With GGA-PBEsol, we obtain for Sn<sub>2</sub>NaAs<sub>2</sub> (space group #166) (-0.5% biaxial strain in the (0001) plane) a density of states N(E) averaged over approximately E<sub>F</sub> ± 0.2 eV of 0.312 states/eV per atom, a strain energy of 0.470 meV/atom and a mean in-plane normal stress in the tension-positive convention of -0.560 GPa.
With SCAN, we obtain for SbAgSn<sub>2</sub>In<sub>2</sub> (space group #187) (remark: doubtful: the k-mesh, or the interpolation on it, may be too coarse) a density of states N(E) averaged over approximately E<sub>F</sub> ± 0.2 eV of 0.360 states/eV per atom.
With revPBE, we obtain for a sheet of NbSnSSe3 (on the lattice of VSnSSe3) a density of states N(E) averaged over approximately E<sub>F</sub> ± 0.2 eV of 0.451 states/eV per atom.
In experiments on MnO2 (P42/mnm), the ordered moment is 2.34 μB (for Mn). With GGA-PBE, we obtain for rutile MnO<sub>2</sub> a density of states N(E) averaged over approximately E<sub>F</sub> ± 0.2 eV of 0.189 states/eV per atom and a max. atomic spin moment m<sub>s</sub> of 2.509 Bohr magnetons.
Calculations on Ni<sub>2</sub>CaSi<sub>2</sub> (space group #139) with DFT-LDA yield a density of states N(E) averaged over approximately E<sub>F</sub> ± 0.2 eV of 0.578 states/eV per atom.
With revTPSS, we obtain for C15 Pd<sub>2</sub>Ca (at 4 GPa) a density of states N(E) averaged over approximately E<sub>F</sub> ± 0.2 eV of 0.567 states/eV per atom.
Calculations on MoNbS<sub>3</sub>Se (space group #156) (-2.4% biaxial strain in the (10-10) plane) with rev-vdW-DF2 yield a density of states N(E) averaged over approximately E<sub>F</sub> ± 0.2 eV of 0.459 states/eV per atom, a strain energy of 9.980 meV/atom and a mean in-plane normal stress in the tension-positive convention of -3.455 GPa.
Calculations on In<sub>2</sub>PtLi (space group #225) with GGA-PBEsol yield a density of states N(E) averaged over approximately E<sub>F</sub> ± 0.2 eV of 0.248 states/eV per atom, an average electron speed at the Fermi level of 10.87 10⁵ m/s, a polarization-averaged intraband plasma energy of 6.979 eV and a bulk resistivity × MFP, directional mean of 11.88 10⁻¹⁶ Ω m².
Calculations on In<sub>2</sub>LiAgPt<sub>4</sub> (space group #123) (on the lattice of Pt4AgCuIn2) with revTPSS yield a density of states N(E) averaged over approximately E<sub>F</sub> ± 0.2 eV of 0.262 states/eV per atom.
Calculations on AgNaB<sub>2</sub>C<sub>2</sub> (space group #164) with rev-vdW-DF2 yield a density of states N(E) averaged over approximately E<sub>F</sub> ± 0.2 eV of 0.129 states/eV per atom.
Calculations on NbTiO<sub>4</sub> (space group #65) (+3% shear strain between [001] and [010]) with GGA-PBEsol yield a density of states N(E) averaged over approximately E<sub>F</sub> ± 0.2 eV of 0.569 states/eV per atom, a strain energy of 3.054 meV/atom and a shearing stress of 2.962 GPa.
Calculations on NiCo<sub>2</sub>Ti (space group #123) with optB88-vdW yield a density of states N(E) averaged over approximately E<sub>F</sub> ± 0.2 eV of 1.024 states/eV per atom, an average electron speed at the Fermi level of 2.308 10⁵ m/s, a spin polarization around the Fermi energy of -43.45 % and a max. atomic spin moment m<sub>s</sub> of 0.787 Bohr magnetons.
With GGA-PBE, we obtain for Zn<sub>2</sub>Si (space group #141) (on the lattice of Zn2Ge) a density of states N(E) averaged over approximately E<sub>F</sub> ± 0.2 eV of 0.389 states/eV per atom.
With r²SCAN, we obtain for YZrFe4 (space group F-43m) a density of states N(E) averaged over approximately E<sub>F</sub> ± 0.2 eV of 0.365 states/eV per atom, a spin polarization around the Fermi energy of -28.90 % and a max. atomic spin moment m<sub>s</sub> of 2.327 Bohr magnetons.
Calculations on NiCoPAs (space group #25) with TPSS yield a density of states N(E) averaged over approximately E<sub>F</sub> ± 0.2 eV of 0.591 states/eV per atom.
Calculations on cubic TiC with GGA-PBEsol yield a density of states N(E) averaged over approximately E<sub>F</sub> ± 0.2 eV of 0.150 states/eV per atom and an average electron speed at the Fermi level of 5.543 10⁵ m/s.